Computed values

SnCuO$_2$ (space group P4mm, tetragonal), at 3 gigapascals by PBE+D3(BJ) (remark: doubtful) => cell parameter a 3.865 angstrom, c lattice constant 3.698 angstrom
wurtzite cadmium telluride, biaxially strained by +2% in the (11$\bar{2}$0) plane, cell otherwise fixed by DFT (PBEsol) => computed band gap 0.51 eV [experiment: CdTe (P63mc): band gap 1.47 eV (film, UV-Vis absorption)]